Calculated properties

At the PBE level, Cd4S3Se [P3m1] (-1% biaxial strain in the (0001) plane) shows an atomic volume of 26.7 Å³ per atom.
According to PET-OMat-S (machine-learned potential), cubic Hf1 Pd5 [F-43m] (under 10 GPa) has an atomic volume of 15.6 Å³ per atom.
At the PBE level, BaPbSn2O6 [P4/mmm] shows an atomic volume of 14.4 Å³ per atom.
According to SevenNet-l3i5 (machine-learned potential), tetragonal BaTiO3 [P4mm] (-1% uniaxial strain along [100]) has an atomic volume of 13.4 Å³ per atom. In the lab, unstrained BaTiO3 (P4mm) shows a volume of 12.85 Å³/atom (diffraction).
At the PBEsol level, rhombohedral In3 O6 Ti1 [R3] shows an atomic volume of 12.2 Å³ per atom.
At the PBEsol level, orthorhombic Pd1 Si2 Zr1 [Pmc21] shows an atomic volume of 16.0 Å³ per atom.
According to SevenNet-l3i5 (machine-learned potential), Fe3Co3Zn2C2 [P4mm] (+1% biaxial strain in the (001) plane) has an atomic volume of 10.8 Å³ per atom.
At the rigid-ion Morse (force field) level, alpha-quartz germanium dioxide (under biaxial strain of +1% in the (10-10) plane) shows an atomic volume of 17.0 Å³ per atom. Experiment gives unstrained GeO2 (P3221) a volume of 13.53 Å³/atom (diffraction).